Computed values

rMS-RPBEl run on trigonal BaSrZn2Sn2 (space group P-3m1), biaxially strained by -2.4% in the (0001) plane, cell otherwise fixed finished: calculated bandgap = 0.0 eV
vdW-DF-C09 run on tetragonal Sr2SiO4 (space group I4/mmm) finished: calculated bandgap = 4.2 eV
SCAN run on V2MnSn5Si (space group C2), +3.6% biaxial strain in the (001) plane finished: calculated bandgap = 0.0 eV
HSE06+D3 run on trigonal Ga5Al3Se7S (space group P3m1), P = 1 GPa finished: calculated bandgap = 1.7 eV
DFT-LDA run on trigonal W3S2Se2Te2 (space group P3m1), P3m1 configuration, 4% heteroatomic pairs finished: calculated bandgap = 0.2 eV
HSE06+D3 run on trigonal ordered GaTe0.5S0.5 (space group P-3m1), P-3m1 configuration, 0% heteroatomic pairs finished: calculated bandgap = 1.5 eV
SCAN run on triclinic C8H6I4 (space group P-1), P = 1.5 GPa finished: calculated bandgap = 2.5 eV
GW (G0W0 from HSE06) run on zincblende CdSe (space group F-43m), (110) in-plane biaxial strain of +2.4% finished: calculated bandgap = 1.6 eV [observed: unstrained CdSe (zincblende, F-43m): band gap 1.67 eV]
DFT (PBEsol) run on orthorhombic Ba3Zn2O5 (space group Immm) finished: calculated bandgap = 0.3 eV
r2SCAN+rVV10 run on TiMnIrRu (space group P42/mmc) finished: calculated bandgap = 0.0 eV
HISS run on rhombohedral Mn2Cr3GaS8 (space group R-3m) (remark: not the ground state; doubtful) finished: calculated bandgap = 1.7 eV
HSEsol run on orthorhombic Al3Sb2As (space group Cmcm) finished: calculated bandgap = 0.0 eV
HSE06 hybrid DFT run on NaLuRhSb (space group P4222) finished: calculated bandgap = 0.0 eV
HSE06 hybrid DFT run on trigonal Cu2GaAlO4 (space group P-3m1) finished: calculated bandgap = 2.9 eV [observed: CuAl0.5Ga0.5O2 (alloy, R-3m): band gap 2.84 eV (optical absorption)]
BEEF-vdW run on cubic Pd2CuGe (space group Fm-3m), in the Pd2CuSn lattice finished: calculated bandgap = 0.0 eV
r2SCAN meta-GGA run on wurtzite GaAs (space group P63mc), +3.6% shear deformation between [0001] and [1-100] finished: calculated bandgap = 0.9 eV [observed: unstrained GaAs (zincblende, F-43m): band gap 1.42 eV (300 K, spectroscopic ellipsometry)]
TPSS run on orthorhombic GaSBr (space group Amm2) finished: calculated bandgap = 2.5 eV
DFT (PBEsol) run on tetragonal ScCoC (space group P42/mmc), ↑↓↑↓ spin stacking of (110) planes finished: calculated bandgap = 0.0 eV
HSE06 hybrid DFT run on monoclinic Y2SnTe4 (space group Cm), P = 1 GPa finished: calculated bandgap = 1.0 eV
M05 run on Zn2Si2P3Sb (space group C2), on the lattice of Zn2Si2P3As finished: calculated bandgap = 2.3 eV
HSE06 hybrid DFT run on orthorhombic Ru3Rh3Al2 (space group Pmmm) finished: calculated bandgap = 0.0 eV
DFT (PBEsol) run on t-HfO2 finished: calculated bandgap = 4.6 eV [observed: HfO2 (amorphous): band gap 5.7 eV (electron energy loss spectroscopy)]
HSEsol run on trigonal Fr3HCl2 (space group P-3m1) finished: calculated bandgap = 3.5 eV
r2SCANh run on trigonal Bi4As2Se3 (space group P-3m1) finished: calculated bandgap = 0.9 eV